First-principles data

Q: What does PET-OMat-S (machine-learned potential) give for Ti$_{5}$Ta$_{3}$Si$_{8}$ [Pmm2]?
A: The energy of formation is -0.42 eV/atom.

Task: estimate the PBE+rVV10L result for CrCTe [Pmn2$_{1}$] (remark: doubtful: it includes the strain energy of another functional's geometry).
Answer: energy of formation 0.61 eV/atom

Q: What does DFT-LDA give for NiS [Fm-3m] (remark: doubtful: it includes the strain energy of another functional's geometry)?
A: The energy of formation is -0.41 eV/atom.
Experiment gives NiS (α) a formation enthalpy of -82 kJ/mol.

Q: What does GGA-PBE give for ZrTiSi4 [Amm2] (remark: doubtful: it includes the strain energy of another functional's geometry)?
A: The energy of formation is -0.59 eV/atom.

Task: estimate the GGA-PBE result for ZrHfN$_{2}$ [P-6m2] (remark: doubtful: it includes the strain energy of another functional's geometry).
Answer: energy of formation -1.72 eV/atom

Task: estimate the GGA-PBEsol result for Y$_{2}$O$_{3}$ [R-3c] (remark: doubtful: it includes the strain energy of another functional's geometry).
Answer: energy of formation -3.64 eV/atom
Experimentally, Y2O3 (cubic, Ia-3) has a formation enthalpy of -1905 kJ/mol, or -3.949 eV/atom (thermochemical tables).

Task: estimate the r2SCAN+D3(BJ)-ATM+SOC result for InGaSeTe [Cm] (remark: doubtful: it includes the strain energy of another functional's geometry).
Answer: energy of formation -0.50 eV/atom

Q: What does GGA-PBEsol give for ReMoTa$_{2}$S$_{4}$Te$_{4}$ [Pm] (remark: doubtful: it includes the strain energy of another functional's geometry)?
A: The energy of formation is -0.64 eV/atom.

Q: What does GGA-PBE give for Nb2O5 [Cmmm]?
A: The energy of formation is -2.64 eV/atom.
As measured, Nb2O5 (phase not stated) has a formation enthalpy of -463.2 kcal/mol (298 K).

Q: What does r²SCAN give for PtIrGe$_{2}$ [Pmn2$_{1}$]?
A: The energy of formation is -0.46 eV/atom.

Q: What does r²SCAN give for rhombohedral SnCdO$_{3}$?
A: The energy of formation is -1.64 eV/atom.

Task: estimate the PET-OMat-S (machine-learned potential) result for NiCoGeSi [Pmn2$_{1}$].
Answer: energy of formation -0.37 eV/atom

Q: What does MACE-MPA-0 (machine-learned potential) give for Sn$_{2}$CuAu [Pnnm]?
A: The energy of formation is -0.11 eV/atom.

Q: What does GGA-PBEsol give for Ni2Al5 [I4/mmm]?
A: The energy of formation is -0.39 eV/atom.

Q: What does PET-OMat-S (machine-learned potential) give for Pt$_{2}$SSe$_{3}$ [P2/m] (remark: doubtful: it includes the strain energy of another functional's geometry)?
A: The energy of formation is -0.36 eV/atom.

Task: estimate the GGA-PBEsol result for PtZrSi$_{2}$ [Pmn2$_{1}$].
Answer: energy of formation -0.80 eV/atom